Computed values

ZnIn$_4$As$_4$S [R3m] by r²SCAN => cell volume per atom 26.9 A^3/atom
PtNiCuAl$_3$ [P3m1], -1.2% uniaxial strain along [1-100] by r2SCAN+rVV10 => cell volume per atom 12.9 A^3/atom
La$_6$Te$_4$SO [C2/m] by GGA-PBEsol => cell volume per atom 28.1 A^3/atom
Hf$_2$Si (dihafnium silicide) [I4/mcm], -1% uniaxial strain along [110] by HSE => cell volume per atom 18.6 A^3/atom
Ba$_2$Cu$_2$Cd$_2$S$_5$ [C2/m], +2% uniaxial strain along [001] by r2SCAN+rVV10 => cell volume per atom 22.9 A^3/atom
SiC (carborundum) [Amm2] by GFN1-xTB (tight binding) => cell volume per atom 11.4 A^3/atom [lab value: SiC (51-layer polytype, R3m): volume 10.34 Å³/atom (diffraction)]
Pd$_2$Si (dipalladium silicide) [I4/mmm] by vdW-DF2 => cell volume per atom 15.8 A^3/atom [lab value: Pd2Si (P-62m): volume 13.94 Å³/atom (diffraction)]
Pd4InGaAl4 [C2/m], -3% uniaxial strain along [001] by r2SCAN+SOC => cell volume per atom 16.5 A^3/atom
AcLuS3 [Cmcm] by r2SCAN+rVV10 => cell volume per atom 24.5 A^3/atom
Cs$_2$AgRhCl$_6$ [Fm$\bar{3}$m] by PET-OMat-S (machine-learned potential) => cell volume per atom 27.5 A^3/atom
zinc-blende ZnSe [F$\bar{4}$3m], +1% uniaxial strain along [110] by Stillinger-Weber (force field) => cell volume per atom 22.9 A^3/atom [lab value: unstrained ZnSe (F-43m): volume 22.55 Å³/atom (diffraction)]
Au$_2$GeSTe$_2$ [P3m1] by r²SCAN => cell volume per atom 22.4 A^3/atom
ScInAl$_2$O$_6$ [P$\bar{3}$m1], at 12 GPa by MACE-MPA-0 (machine-learned potential) => cell volume per atom 10.3 A^3/atom
TiTa$_2$C$_2$ [Immm] by HSE => cell volume per atom 12.6 A^3/atom
Ba4PI2Br3 [Cm] by PET-OMat-S (machine-learned potential) => cell volume per atom 45.6 A^3/atom
Cu$_3$In$_3$SiSe$_8$ [P$\bar{4}$] by r2SCAN+SOC => cell volume per atom 24.7 A^3/atom